{"compound": "NaCrMo2O8", "space_group": "#15", "method": "r²SCAN", "largest on-site spin moment [μ_B]": 2.810}
{"compound": "monoclinic cobalt metagermanate", "system": "spins ferromagnetic", "expt.": "CoGeO3 (C2/c): ordered moment 2.86 μB (single crystal, for Co, 3 K, single-crystal neutron diffraction)", "method": "PBEsol+U", "largest on-site spin moment [μ_B]": 2.562}
{"compound": "NiO", "space_group": "R-3m", "expt.": "ordered moment 2 μB (rhombohedral, for Ni, neutron diffraction)", "method": "r²SCAN", "largest on-site spin moment [μ_B]": 1.565}
{"compound": "TiVO4", "space_group": "#119", "system": "started as Pmn21", "method": "HSE06", "largest on-site spin moment [μ_B]": 0.869}
{"compound": "BaPbFeO3", "space_group": "#44", "system": "at 2.5 GPa", "method": "PBEsol", "largest on-site spin moment [μ_B]": 2.602}
{"compound": "V9Ga2Sn", "space_group": "#47", "method": "PBE", "largest on-site spin moment [μ_B]": 0.010}
{"compound": "EuRhBC", "space_group": "#76", "method": "PBE+U", "largest on-site spin moment [μ_B]": 6.650}
{"compound": "VNbO4", "space_group": "Pmma", "method": "HSE06", "largest on-site spin moment [μ_B]": 1.158}
{"compound": "GdYV2O8", "space_group": "#119", "method": "PBE+U", "largest on-site spin moment [μ_B]": 6.840}
{"compound": "BaFeC2O6", "space_group": "#167", "method": "PBE+U", "largest on-site spin moment [μ_B]": 3.760}
{"compound": "La2Fe3Ge5", "space_group": "#72", "method": "PBE", "largest on-site spin moment [μ_B]": 2.080}
{"compound": "Li2NiMn3O8", "space_group": "#166", "system": "+1% biaxial strain in the (0001) plane, other dimensions held", "expt.": "LiNi0.5Mn1.5O4 (P4332): ordered moment 2.8 μB (for Mn, at 5 K, by neutron diffraction, on a powder)", "method": "r²SCAN", "remark": "not the ground state", "largest on-site spin moment [μ_B]": 2.595}